First-principles data

HfHgCl₆ [R3̄], +4.5% uniaxial deformation along [0001], cell otherwise fixed / PBEsol (remark: without LO-TO splitting) / top optical phonon 328 cm⁻¹
β-Sn / LDA (remark: without LO-TO splitting) / top optical phonon 130 cm⁻¹ [expt.: highest zone-centre phonon 125.1 cm⁻¹ (beta-Sn, body-centred tetragonal, 300 K, Raman scattering)]
Al₆Pt₄RhCu [I4/mmm] / r2SCAN (remark: without LO-TO splitting) / top optical phonon 346 cm⁻¹
Cu₄Tl₂KRbTe₄ [C2/m] / r2SCAN (remark: without LO-TO splitting) / top optical phonon 184 cm⁻¹
Hg₃Se₂Te [P3m1] / PBEsol (remark: without LO-TO splitting) / top optical phonon 171 cm⁻¹
stannite Cu2ZnSiTe4 [I-42m], -2.4% biaxial strain in the (100) plane / r2SCAN (remark: without LO-TO splitting) / top optical phonon 353 cm⁻¹
SnSrSe₂ [R3̄m] / LDA (remark: without LO-TO splitting) / top optical phonon 159 cm⁻¹
In₄AsPSb₂ [I4̄], +2% uniaxial deformation along [001], cell otherwise fixed / MACE-MPA-0+D3(BJ) (machine-learned potential) (remark: without LO-TO splitting) / top optical phonon 301 cm⁻¹
BeMgSi₂P₄ [I4̄] / r2SCAN (remark: without LO-TO splitting) / top optical phonon 519 cm⁻¹
SnRh₂Ba [R3̄m], ε_[0001] = +0.75%, uniaxial / PBEsol (remark: without LO-TO splitting) / top optical phonon 218 cm⁻¹
PbHfSe₃Te [P3m1], (0001) in-plane biaxial strain of +2.4% / r2SCAN+D3(BJ) (remark: without LO-TO splitting) / top optical phonon 194 cm⁻¹
monoclinic NO2 [P21/c], at 6 GPa / PET-MAD-S 1.6+D3(BJ) (machine-learned potential) (remark: without LO-TO splitting) / top optical phonon 1821 cm⁻¹ [expt.: NO2 (Im-3) at ambient pressure: highest zone-centre phonon 1724 cm⁻¹ (Raman)]